{"formula": "VCuTe₂ (vanadium copper telluride)", "sg": "P2₁/m", "xc": "DFT (PBEsol)", "atomic volume [Å3/atom]": 21.7}
{"formula": "Ni-Al compound Ni₄Al₅", "sg": "P1̄", "xc": "MACE-MPA-0 (machine-learned potential)", "atomic volume [Å3/atom]": 12.6}
{"formula": "In2Tl2Al3Sb7", "sg": "R3m", "xc": "DFT (PBEsol)", "atomic volume [Å3/atom]": 32.8}
{"formula": "Sc5Sb4Se", "sg": "I4/m", "case": "+1.5% uniaxial strain along [100]", "xc": "DFT (PBEsol)", "atomic volume [Å3/atom]": 23.7}
{"formula": "Zn₃S₂Se", "sg": "R3m", "xc": "Stillinger-Weber (force field)", "atomic volume [Å3/atom]": 20.9}
{"formula": "Sn2SSe3", "sg": "Cm", "case": "Cm order with 46% unlike pairs", "xc": "r2SCAN+D3(BJ)-ATM", "atomic volume [Å3/atom]": 32.4}
{"formula": "Pt7Pb", "sg": "Fm-3m", "xc": "PET-OMAD-S (machine-learned potential)", "atomic volume [Å3/atom]": 15.9}
{"formula": "CsIrF₆ (cesium iridium fluoride)", "sg": "R3̄m", "case": "+0.75% uniaxial strain along [0001]", "xc": "MACE-MPA-0 (machine-learned potential)", "atomic volume [Å3/atom]": 21.0}
{"formula": "C6H7ClO3", "sg": "P1", "xc": "HSE06+D3", "atomic volume [Å3/atom]": 9.5}
{"formula": "YHf₃N₄ (yttrium hafnium nitride)", "sg": "P6₃/mmc", "xc": "r2SCAN meta-GGA", "atomic volume [Å3/atom]": 12.2}
{"formula": "GeCl₄", "sg": "I4̄2m", "case": "at 6 GPa", "xc": "MACE-MPA-0+D3(BJ) (machine-learned potential)", "atomic volume [Å3/atom]": 21.4, "experimental value": "GeCl4 (P21/c) at ambient pressure: volume = 29.76 Å³/atom (193 K, diffraction)"}
{"formula": "Lu₃TiO (lutetium titanium oxide)", "sg": "Pm3̄m", "xc": "DFT (PBEsol)", "atomic volume [Å3/atom]": 19.4}
{"formula": "FeTi2Ga2", "sg": "P4/mbm", "case": "+3% biaxial strain in the (001) plane", "xc": "PET-OMat-S (machine-learned potential)", "atomic volume [Å3/atom]": 15.6}
{"formula": "WGe₂ (tungsten germanide)", "sg": "Fddd", "xc": "PET-OMat-S (machine-learned potential)", "atomic volume [Å3/atom]": 15.5}
{"formula": "Sc-Au-Zn compound Sc₃Au₂Zn", "sg": "P4/mmm", "xc": "DFT (PBEsol)", "atomic volume [Å3/atom]": 18.6}
{"formula": "Cd₂Sn₂ZnSe₅ (cadmium tin zinc selenide)", "sg": "R3m", "case": "at 4.5 GPa", "xc": "PET-MAD-S 1.6 (machine-learned potential)", "atomic volume [Å3/atom]": 22.2}
{"formula": "Ag-Zn-Al compound Ag₂Zn₃Al₃", "sg": "R32", "xc": "DFT-LDA", "atomic volume [Å3/atom]": 15.0}
{"formula": "Ag8Ni", "sg": "I4/mmm", "case": "+1.5% biaxial strain in the (001) plane", "xc": "EAM (force field)", "atomic volume [Å3/atom]": 16.7}
{"formula": "YBiO4", "sg": "I41/amd", "xc": "DFT (PBEsol)", "atomic volume [Å3/atom]": 15.4}
{"formula": "NaLiV₂Se₃S", "sg": "C2/m", "case": "-1.5% biaxial strain in the (001) plane", "xc": "r2SCAN+D3(BJ)", "atomic volume [Å3/atom]": 16.5}
{"formula": "Ni₄SnSb (nickel tin antimonide)", "sg": "P4mm", "xc": "HSE06 hybrid DFT", "atomic volume [Å3/atom]": 14.2}
{"formula": "NaMgSb (sodium magnesium antimonide)", "sg": "P4/nmm", "xc": "DFT-LDA", "atomic volume [Å3/atom]": 25.7, "experimental value": "volume = 27.57 Å³/atom (diffraction)"}
{"formula": "Ba₂TeSe₂", "sg": "I4/mmm", "xc": "DFT (PBEsol)", "atomic volume [Å3/atom]": 33.3}
{"formula": "Ni-In compound Ni₄In₅", "sg": "I4/mmm", "xc": "DFT (PBEsol)", "atomic volume [Å3/atom]": 16.3}
{"formula": "Hf₂Co₃Ge (hafnium cobalt germanide)", "sg": "P6₃/mmc", "xc": "SevenNet-0 (machine-learned potential)", "atomic volume [Å3/atom]": 14.1}
{"formula": "Hg2Zn3Se4Te", "sg": "R3m", "xc": "Stillinger-Weber (force field)", "atomic volume [Å3/atom]": 25.9}
{"formula": "L12 FePd₃", "sg": "Pm3̄m", "case": "spins alternating (001) planes", "xc": "MS1", "atomic volume [Å3/atom]": 14.1}
{"formula": "Nb₂V₂C₃N", "sg": "R3̄m", "xc": "PET-MAD-S 1.6 (machine-learned potential)", "atomic volume [Å3/atom]": 10.1}
{"formula": "La2BiO2", "sg": "I4/mmm", "xc": "DFT (PBEsol)", "atomic volume [Å3/atom]": 22.8}
{"formula": "Cd₂Zn₄Se₃S₃", "sg": "P1", "xc": "PET-OMAD-S (machine-learned potential)", "atomic volume [Å3/atom]": 22.4}
{"formula": "Pd₃TeSSe₄", "sg": "P3m1", "case": "+1.5% biaxial strain in the (0001) plane", "xc": "rev-vdW-DF2", "atomic volume [Å3/atom]": 20.4}
{"formula": "Be₃Cd₃SeTe₅", "sg": "P3m1", "xc": "r2SCAN meta-GGA", "atomic volume [Å3/atom]": 27.7}